In experiments on unstrained InGaZnO4 (R-3m), the band gap is 3.27 eV (powder, optical gap). When InGaZnO4 (R3m) (+1.5% biaxial strain in the (0001) plane, other dimensions held) is calculated with PBE+D3(BJ), the theoretical minimum direct energy gap is 0.987 eV.
We ran GLLB-SC on a 2D sheet of SnGeBi₄S₈ and found that its average electron effective mass is 0.18 m₀.
When NaCuInGaO₄ (P3m1, No. 156) is calculated with SevenNet-0 (machine-learned potential) (remark: without LO-TO splitting), the highest phonon wavenumber at q = 0 (without LO–TO splitting) is 693 cm^-1.
We ran PBEsol on NbZrV₂Si₄ (Pmm2, No. 25) (under 4 GPa) and found that its mean atomic volume is 14 Å³ per atom.
We ran PBE0@PBE on Ge₃SiO₈ (Immm, No. 71) (ε_[100] = -1.2%, uniaxial) and found that its theoretical energy gap is 4.6 eV.
Measurements on GeO2 (P42/mnm) find a formation enthalpy of -580.2 kJ/mol (crII, 298.15 K). We ran r²SCAN on rutile GeO2 (P42/mnm) (remark: doubtful: it includes the strain energy of another functional's geometry) and found that its E_f is -1.8 eV per atom.
When Ta₁₀Ge₃Si₃ (Fmm2, No. 42) (ε_[100] = +1%, uniaxial) is calculated with PET-OMat-S (machine-learned potential), the strain energy per atom is 1.584 meV atom⁻¹ and the uniaxial stress (tension positive) is 3.076 GPa.
We ran GFN1-xTB (tight binding) on In₂Ga₃AlN₆ (P3m1, No. 156) ((112̄0)-plane biaxial strain: -0.8%) and found that its strain energy per atom is 0.949 meV atom⁻¹ and its mean biaxial stress (tension positive) is -1.353 GPa.
We ran PBE+D3(BJ) on WTaS₂Se₂ (P6̄m2, No. 187) (sheared by +1.12% between the [112̄0] and [0001] axes) and found that its density of states within about 0.2 eV of the Fermi energy is 0.450 states/eV per atom, its strain energy per atom is 0.134 meV atom⁻¹ and its shear stress τ is 0.180 GPa.
When TiAlSc₂O₆ (R32, No. 155) is calculated with MACE-MPA-0 (machine-learned potential), the E_f is -3.2 eV per atom.
When CoAgCu₃ (Imm2, No. 44) (ε_[010] = -1.5%, uniaxial) is calculated with EAM (force field) (remark: doubtful: it relaxed to a cell whose proportions differ from the given one's by over 8%), the strain energy per atom is 0.233 meV atom⁻¹ and the uniaxial stress (tension positive) is -0.373 GPa.
When W4S3Se5 (Cm) (-0.75% biaxial strain in the (100) plane) is calculated with PBE+D3(BJ), the mean atomic volume is 19 Å³ per atom.
We ran BLYP on Pb₄Ge₃Sn (P3m1, No. 156) and found that its E_f is 0.2 eV per atom.
We ran PW91 on a sheet of InGaS2 (+1.5% biaxial strain in its plane) and found that its theoretical energy gap is 1.8 eV.
When SiGe (Pm, No. 6) (ε_[001] = -3%, uniaxial) is calculated with HSEsol (remark: doubtful: the step to a band edge, which was taken from another method's bands, may not hold here), the theoretical minimum direct energy gap is 0.736 eV.
When Li₄Cr₃NiO₈ (C2/m, No. 12) is calculated with PBE+U, the theoretical band gap on the k-point mesh, which may exceed the true gap (0 if below 0.1 eV) is 0.55 eV.
When Mo₇CrN₈ (Cm, No. 8) ((001)-plane biaxial strain: -1%) is calculated with r²SCAN, the density of states within about 0.4 eV of the Fermi energy is 0.414 states/eV per atom.
We ran PBEsol on A15 Nb3Pt (Pm-3n) (at 2 GPa) (remark: without LO-TO splitting) and found that its highest phonon wavenumber at q = 0 (without LO–TO splitting) is 277 cm^-1.
When NbS₂ (P3̄m1, No. 164) is calculated with LDA (VWN), the density of states within about 0.2 eV of the Fermi energy is 0.538 states/eV per atom and the ⟨v_F⟩ is 4.899 10⁵ m/s.
We ran PET-OMat-S (machine-learned potential) on Ge₃Si (P4̄m2, No. 115) (remark: without LO-TO splitting) and found that its highest phonon wavenumber at q = 0 (without LO–TO splitting) is 384 cm^-1.
When Cs₂ClBr (P4/mmm, No. 123) is calculated with PBE, the mean atomic volume is 40 Å³ per atom.
When unstrained SnSe (orthorhombic (GeS-type, Pnma)) is measured, the smallest direct gap is 1.07 eV (single crystal, 20 K, photoreflectance). When SnSe (Cmcm, No. 63) (keeping the PbSe lattice) is calculated with HSE06@PBE, the theoretical minimum direct energy gap is 0.846 eV.
We ran MACE-MPA-0 (machine-learned potential) on Co₃IrSi₄ (R3, No. 146) (remark: without LO-TO splitting) and found that its highest phonon wavenumber at q = 0 (without LO–TO splitting) is 414 cm^-1.
We ran PBEsol on PtNi3Ge2Si2 (Pm) (+3% uniaxial strain along [001], other dimensions held) and found that its mean nearest-neighbour (NN) spacing is 2.342 Å, its shortest Ni–neighbor distance in the first coordination shell is 2.303 Å and its longest Ni–neighbour distance in the first coordination sphere is 2.880 Å.